Simulation summary

At the MACE-MPA-0 (machine-learned potential) level, tetragonal K2TaNbO6 (P4/mmm) shows a volume per atom of 13.2 Å³/atom.
At the r²SCAN level, orthorhombic In5NP3As (Imm2) shows a volume per atom of 23.8 Å³/atom.
At the PW91 level, monoclinic BaPbSO5 (Cm) shows a volume per atom of 17.5 Å³/atom.
At the GGA-PBEsol level, monoclinic In3AlGaAs5 (Cm) shows a volume per atom of 25.9 Å³/atom.
At the RPBE level, cubic Sr2SnTiO6 (Fm-3m) shows a volume per atom of 13.4 Å³/atom.
At the SevenNet-0 (machine-learned potential) level, trigonal HfTa2C3 (P-3m1) shows a volume per atom of 11.6 Å³/atom.
At the PET-MAD-S 1.6 (machine-learned potential) level, trigonal PbSbAsO6 (P312) shows a volume per atom of 13.8 Å³/atom.
According to GGA-PBE, orthorhombic Cs2Se3 (Cmc2_1) has a volume per atom of 40.8 Å³/atom. In the lab, Cs2Se3 (Cmc21) shows a volume of 37.86 Å³/atom (diffraction).